Simulation summary

At the PET-OMAD-S+D3(BJ) (machine-learned potential) level, Y3Sc3In2N8 (P2/m) shows a volume of 12.4 Å^3/atom.
According to HSE06+D3(BJ), C32H22CuN8O4S4 (P1) (at 4 GPa) (remark: doubtful: the cell isn't fully relaxed) has a volume of 9.4 Å^3/atom. Experimentally, C32H22CuN8O4S4 (P1) at ambient pressure has a volume of 11.68 Å³/atom (293 K, diffraction).
At the N12 level, InGa4N2As3 (R3m) shows a volume of 18.7 Å^3/atom.
According to OFR2, Sc2N3 (P-3m1) has a volume of 11.5 Å^3/atom.
According to PBEsol, ZrSiS4 (I41/amd) (at 4 GPa) has a volume of 19.9 Å^3/atom.
At the PET-OMat-S (machine-learned potential) level, chalcopyrite copper gallium telluride (I-42d) shows a volume of 28.2 Å^3/atom.
At the r²SCAN level, Cs2KYBr6 (Fm-3m) (+3.6% biaxial strain in the (001) plane) shows a volume of 43.4 Å^3/atom.
According to PET-OMAD-S (machine-learned potential), Sn3C4 (C2/m) has a volume of 14.5 Å^3/atom.
According to r²SCAN, SrMgPt4Sn2 (R-3m) (+1.5% uniaxial strain along [0001]) has a volume of 20.4 Å^3/atom.
At the PBEsol level, SrSn3Ti4O12 (Amm2) shows a volume of 13.0 Å^3/atom.
According to PET-MAD-S 1.6 (machine-learned potential), AlB4N5 (I-4) (-3% uniaxial strain along [001]) has a volume of 6.6 Å^3/atom.
According to r²SCAN, HfPdAgAl (P42/mmc) has a volume of 16.9 Å^3/atom.
According to rVV10, C13H10N4O5 (C2) has a volume of 9.6 Å^3/atom. When it is measured, the volume is 9.89 Å³/atom (120 K, diffraction).
According to r²SCAN, SrMoPO2 (P4/mmm) (at 4 GPa) has a volume of 15.3 Å^3/atom.
According to PBEsol, PtPdTe3Se (P3m1) has a volume of 22.8 Å^3/atom.
At the r²SCAN level, Cu2Ag3Sn (Cmmm) shows a volume of 16.3 Å^3/atom.